At the a learned potential, at 300 K with vibrations, on a structure that the potential relaxed and DFT didn't level, Nb5GaSb2 in I4/mcm shows a vibrationally corrected equilibrium volume at 300 K (machine learning interatomic potential) of 18.14 Å³ per atom. At the a learned potential, at 300 K with vibrations, on a structure that the potential relaxed and DFT didn't level, Zr5CdBi3 in P63/mcm shows a vibrationally corrected equilibrium volume at 300 K (machine learning interatomic potential) of 22.42 Å³ per atom. At the a learned potential, at 300 K with vibrations, on a structure that the potential relaxed and DFT didn't level, Zn3Cd12Hg2La2 in R-3m shows a vibrationally corrected equilibrium volume at 300 K (machine learning interatomic potential) of 21.45 Å³ per atom. According to a learned potential, at 300 K with vibrations, on a structure that the potential relaxed and DFT didn't, NbAlPt2O8 in Imm2 has a vibrationally corrected equilibrium volume at 300 K (machine learning interatomic potential) of 10.52 Å³ per atom. At the a learned potential, at 300 K with vibrations, on a structure that the potential relaxed and DFT didn't level, TcSrB4 in Pbam shows a vibrationally corrected equilibrium volume at 300 K (machine learning interatomic potential) of 11.12 Å³ per atom. When NbAs2 (C2/m) is measured, the volume is 18.01 Å³/atom (295 K, diffraction). At the a learned potential, at 300 K with vibrations, on a structure that the potential relaxed and DFT didn't level, NbAs2 in C2/m shows a vibrationally corrected equilibrium volume at 300 K (machine learning interatomic potential) of 17.93 Å³ per atom. At the a learned potential, at 300 K with vibrations, on a structure that the potential relaxed and DFT didn't level, Bi2TiLa3Sb3 in P6_3/mcm shows a vibrationally corrected equilibrium volume at 300 K (machine learning interatomic potential) of 28.27 Å³ per atom. According to a learned potential, at 300 K with vibrations, on a structure that the potential relaxed and DFT didn't, Zr5Si3N in P63/mcm has a vibrationally corrected equilibrium volume at 300 K (machine learning interatomic potential) of 16.79 Å³ per atom. At the a learned potential, at 300 K with vibrations, on a structure that the potential relaxed and DFT didn't level, In3La4 in I-43d shows a vibrationally corrected equilibrium volume at 300 K (machine learning interatomic potential) of 32.94 Å³ per atom. According to a learned potential, at 300 K with vibrations, on a structure that the potential relaxed and DFT didn't, Cu3Ge4As7 in C2 has a vibrationally corrected equilibrium volume at 300 K (machine learning interatomic potential) of 21.45 Å³ per atom. At the a learned potential, at 300 K with vibrations, on a structure that the potential relaxed and DFT didn't level, SnLu2C in P6_3/mmc shows a vibrationally corrected equilibrium volume at 300 K (machine learning interatomic potential) of 20.56 Å³ per atom. At the a learned potential, at 300 K with vibrations, on a structure that the potential relaxed and DFT didn't level, Nb5B3C in Cmcm shows a vibrationally corrected equilibrium volume at 300 K (machine learning interatomic potential) of 12.25 Å³ per atom.